{"formula": "michenerite (BiPdTe)", "experiment": "band gap = 0 eV (cobaltite type, a metal, no gap)", "xc": "HSE06 with spin-orbit coupling", "computed band gap [eV]": 0.00}
{"formula": "AuGeAs", "sg": "C2", "xc": "r2SCAN+rVV10", "computed band gap [eV]": 0.28}
{"formula": "alpha-GaN", "experiment": "band gap = 3.4 eV (wurtzite, optical)", "xc": "DD-r2SCANH with spin-orbit coupling", "computed band gap [eV]": 3.68}
{"formula": "RbPt₂S₃", "sg": "R3̄m", "xc": "G0W0 with spin-orbit coupling", "computed band gap [eV]": 2.15}
{"formula": "WAlSi", "sg": "P3₂12", "xc": "DFT (LDA)", "computed band gap [eV]": 0.00}
{"formula": "YAu₄Zn₆", "sg": "P6̄m2", "xc": "DFT-r2SCAN", "computed band gap [eV]": 0.00}
{"formula": "HgGeSb₂", "sg": "I4̄2d", "xc": "DFT-HSE06", "computed band gap [eV]": 0.00}
{"formula": "orthorhombic CaVO₃", "sg": "Pnma", "xc": "r2SCAN+U", "computed band gap [eV]": 0.34}
{"formula": "YAgTe₂", "sg": "P4̄2₁m", "xc": "DD-r2SCANH with spin-orbit coupling", "computed band gap [eV]": 1.58}
{"formula": "SrCu₂GeS₄", "sg": "P3₂21", "experiment": "SrCu2GeS4 (trigonal): band gap = 2.8 eV", "xc": "DFT-r2SCAN", "computed band gap [eV]": 1.51}
{"formula": "AgZn₂AlSe₄", "sg": "I4̄2m", "xc": "DD-r2SCANH with spin-orbit coupling", "computed band gap [eV]": 2.54}
{"formula": "Mg2Ge3O8", "sg": "P4332", "xc": "evGW0", "computed band gap [eV]": 6.70}